Simulation summary

MS0 run on MgScTi4Co6 (space group I4/mmm), at 5 GPa finished: magnetization M = 0.28 μB per atom
LDA run on Co₃IrNi₂Ru₂ (space group Pmmm), biaxial ε∥ = -0.75%, (001) plane finished: magnetization M = 0.58 μB per atom
PBEsol run on L10 iron palladium finished: magnetization M = 1.61 μB per atom [expt.: Fe0.5Pd0.5 (alloy, Fm-3m): saturation moment per atom = 1.604 μB]
HISS run on CrSbZr (space group Pnma) finished: magnetization M = 0.00 μB per atom
LDA+U run on F₅FeRb₂ (space group P4/mmm), [001] axis strained uniaxially by -1.5% finished: magnetization M = 0.00 μB per atom
r2SCAN+SOC run on cubic CaVO3 (space group Pm-3m) (remark: doubtful: the smearing may have much effect on the result) finished: magnetization M = 0.20 μB per atom
r2SCAN run on Fe2Co2Al3Si (space group P4/mmm), P4/mmm order with 17% unlike pairs (remark: doubtful) finished: magnetization M = 0.02 μB per atom
PBEsol run on Co₃NiRu₂ (space group Pm), external pressure of 4.5 GPa finished: magnetization M = 0.69 μB per atom
PBEsol run on Au₄MnPd₃ (space group Immm) finished: magnetization M = 0.57 μB per atom
LDA run on CoO₄Pt (space group I4₁md), ferromagnetic configuration finished: magnetization M = 0.27 μB per atom
PBEsol run on Al₅Fe₄Ir (space group P4/mmm), biaxial ε∥ = -0.8%, (001) plane finished: magnetization M = 0.25 μB per atom
BEEF-vdW run on Rh2Ni3 (space group Immm) (remark: doubtful) finished: magnetization M = 0.61 μB per atom